Simulation summary

We ran DFT-PBE on M'-type yttrium tantalate ((001)-plane biaxial strain: +0.8%) and found that its static dielectric constant κ is 20.
We ran r2SCAN+rVV10 on Au [Im-3m] and found that its mean atomic volume is 17 Å^3/atom. Measurements on Au (Fm-3m) find a volume of 16.88 Å³/atom (293 K, diffraction).
We ran DFT (LDA) on Sn3ZrS4Se4 [P-3m1, trigonal] and found that its computed direct gap E_g,dir is 0.906 eV.
We ran EAM (force field) on FePtNi [P3m1, trigonal] ((0001)-plane biaxial strain: +3%) and found that its E(ε) − E(0) is 19.99 meV/atom and its direction-averaged in-plane stress σ_ip (positive for tension) is 8.348 GPa.
We ran DFT-PBE on Ta2AuMg [Pmmm, orthorhombic] (at the lattice parameters of Ta2AuAg) and found that its average nearest-neighbor distance ⟨d_NN⟩ is 2.875 angstrom and its avg. NN distance at the Mg site (12 neighbors) is 2.918 angstrom.
We ran PET-OMat-S (machine-learned potential) on silicon dioxide [Cc, monoclinic] and found that its mean atomic volume is 16 Å^3/atom. When SiO2 (Cc) is measured, the volume is 14.65 Å³/atom (diffraction).
When Si4Ge3 [C2/m, monoclinic] is calculated with DFT-PBE, the DOS within ~0.2 eV of E_F is 0.330 states/eV per atom.
When BaSnO2 [R3m, rhombohedral] is calculated with DFT-PBE, the computed direct gap E_g,dir is 2.376 eV.
We ran MACE-MPA-0 (machine-learned potential) on LiAg2 [P-62m, hexagonal] and found that its bulk modulus B_0 is 51 GPa.
When Sc3AlN4 [I4/mmm, tetragonal] is calculated with PET-MAD-S 1.6 (machine-learned potential) (remark: without LO-TO splitting), the highest Γ-point phonon frequency is 612 1/cm.
We ran DFT-PBEsol on Li13Sn5 [P-3m1, trigonal] and found that its computed E_g is 0.0 eV.
We ran DFT-PBEsol on TaMnFe4 [P6_3mc, hexagonal] and found that its DOS within ~0.4 eV of E_F is 1.228 states/eV per atom, its spin polarization near the Fermi level is -7.84 % and its largest atomic spin magnetic moment is 3.000 μ_B.
We ran EDIP (force field) on wurtzite silicon carbide (uniaxial ε_[1-100] = +2.4%, ε_⊥ = 0) and found that its E(ε) − E(0) is 7.881 meV/atom and its stress along the uniaxial loading direction (positive for tension) is 10.05 GPa.
When BaTiO3 [Amm2] (on the lattice of PbTiO3) is calculated with DFT-PBEsol, the computed E_g is 2.3 eV. As measured, unstrained BaTiO3 (phase not stated) has a band gap of 3.41 eV (polycrystal, thermal gap extrapolated to 0 K from high-temperature redox enthalpies, high-temperature equilibrium conductivity).
When Fe5Co4Pd [P4/mmm, tetragonal] ((001)-plane biaxial strain: -1%) is calculated with CHGNet 0.3.0 (machine-learned potential), the mean atomic volume is 12 Å^3/atom.
When TaSnSe4 [P-3m1, trigonal] is calculated with PBE+D3(BJ), the mean atomic volume is 23 Å^3/atom.